formula & space group & system & experimental value & theory & B$_0$ [GPa] \\
\hline
Ra$_2$GeO$_4$ & C2/m, no. 12 & - & - & r2SCAN & 68 \\
SrMgVO$_5$ & P2$_1$2$_1$2$_1$, no. 19 & - & - & r2SCAN+U & 66 \\
ordered Rh$_2$ZnSn$_{0.5}$Ge$_{0.5}$ & P4/mmm, no. 123 & - & - & r2SCAN+rVV10 & 207 \\
Ti$_3$Cd$_2$B$_4$ & P$\bar{3}$m1, no. 164 & - & - & PBEsol & 150 \\
ordered CaGa$_{1.875}$Al$_{0.125}$O$_4$ & Pm, no. 6 & - & - & r2SCAN & 191 \\
Hg$_5$Cd$_{12}$GeSe$_6$S$_{12}$ & Cm, no. 8 & - & - & r2SCAN+rVV10 & 54 \\
Y2W3O12 & P213 & - & - & r2SCAN & 34 \\
Sr$_5$Ge$_3$H & I4/mcm, no. 140 & - & - & r2SCAN & 36 \\
ReAu11Bi6Sb12Te6 & P-3 & - & - & r2SCAN & 74 \\
Ba$_{18}$NiHf$_8$O$_{36}$ & I4/mmm, no. 139 & - & - & r2SCAN & 117 \\
Lu$_2$HfO$_4$S & R$\bar{3}$m, no. 166 & - & - & r2SCAN & 168 \\
Ba7LaMnNb15O48 & P1 & - & - & r2SCAN & 106 \\
AgPS & Pnma, no. 62 & - & - & r2SCAN & 61 \\
rhombohedral Sc₂ZrInP₂S₂ & R-3m & - & - & r2SCAN & 75 \\
Ni$_3$Mn$_3$V$_4$O$_{16}$ & R32, no. 155 & - & - & r2SCAN+U & 119 \\
MgTi$_4$N$_5$ & I4/m, no. 87 & - & - & r2SCAN & 272 \\
GeSi$_2$ & I4$_1$/amd, no. 141 & - & - & r2SCAN & 89 \\
ScTiNi2Pt4 & I4/mmm & - & - & r2SCAN & 222 \\
Si4B2O11 & C2/m & - & - & r2SCAN+rVV10 & 41 \\
ScTaAl$_2$ & I4/mmm, no. 139 & - & - & r2SCAN & 120 \\
Hf3Ti3Os8Sn2 & Pm-3m & - & - & r2SCAN+rVV10 & 254 \\
Sr$_2$TeF$_2$ & I4/mmm, no. 139 & - & - & r2SCAN & 51 \\
Ag$_2$NiSiSe$_4$ & P1, no. 1 & - & - & r2SCAN+rVV10 & 56 \\
BiSbO$_2$S & P2$_1$/m, no. 11 & - & - & r2SCAN+D4 & 27 \\
Ba2MgTeO6 & Fm-3m & - & - & r2SCAN & 126 \\
HgNiF6 & R-3 & - & - & r2SCAN+rVV10 & 49 \\
V$_2$FePd$_3$ & P4/mmm, no. 123 & without spin polarization & - & r2SCAN & 212 \\
ordered Hf$_{0.5}$Zr$_{1.5}$Fe$_3$Al & Cm, no. 8 & - & - & r2SCAN & 127 \\
Ca$_3$Hf$_5$O$_3$N$_5$ & P4/mmm, no. 123 & - & - & r2SCAN & 195 \\
Li3IrPt4 & P3m1 & - & - & r2SCAN+rVV10 & 161 \\
ScTi7N8 & Fm-3m & - & - & r2SCAN & 285 \\
FeSi-type manganese silicide & - & - & bulk modulus = 167 GPa (X-ray diffraction in a diamond anvil cell) & r2SCAN & 189 \\